Calculated properties

| crystal | space group | system | method | remark | result | experimental value |
|---|---|---|---|---|---|---|
| tetragonal RbMgAgTe<sub>2</sub> | I-4m2, no. 119 | - | LDA | - | theoretical direct band gap 1.524 eV | - |
| Co2AlGe2 | P-3m1 | - | r2SCAN | - | volume per atom 13.2 Å³ per atom | - |
| monoclinic Cd<sub>2</sub>MgBeS<sub>2</sub>Se<sub>2</sub> | Pm, no. 6 | - | OFR2 | - | volume per atom 22.9 Å³ per atom | - |
| tetragonal CaCu<sub>2</sub>SiTe<sub>4</sub> | I-42m, no. 121 | - | r2SCAN+D4 | without LO-TO splitting | ω<sub>max</sub>(Γ) 359 cm^-1 | - |
| XA-type Fe<sub>2</sub>CoSi | - | (001) plane strained biaxially by +1.5%, remaining dimensions unchanged | SCAN | - | magnetization M 1.26 Bohr magnetons per atom | unstrained Fe2CoSi (F-43m): saturation moment per atom = 1.3 μB (polycrystal, 1.8 K, SQUID magnetometry) |
| hexagonal InBiO<sub>2</sub> | P6<sub>3</sub>/mmc, no. 194 | -2.4% isotropic strain within the (11-20) plane | r2SCAN | doubtful | E<sub>strained</sub> − E<sub>unstrained</sub> 11.96 meV/atom | - |
| fcc Pb | - | - | PET-OMAD-S (machine-learned potential) | - | polycrystalline longitudinal elastic wave velocity v<sub>l</sub> 2.083 km s⁻¹; transverse acoustic velocity v<sub>T</sub> in polycrystalline form 0.840 km s⁻¹; Debye temperature from elastic wave velocities 91.09 K | longitudinal speed of sound = 2160 m/s, or 2.16 km/s (298 K, annealed), transverse speed of sound = 700 m/s (293 K), Debye temperature = 88 K (fcc) |
| rhombohedral CaY<sub>2</sub>SnO<sub>6</sub> | R3, no. 146 | - | MACE-MPA-0 (machine-learned potential) | - | K<sub>0</sub> 125 GPa | - |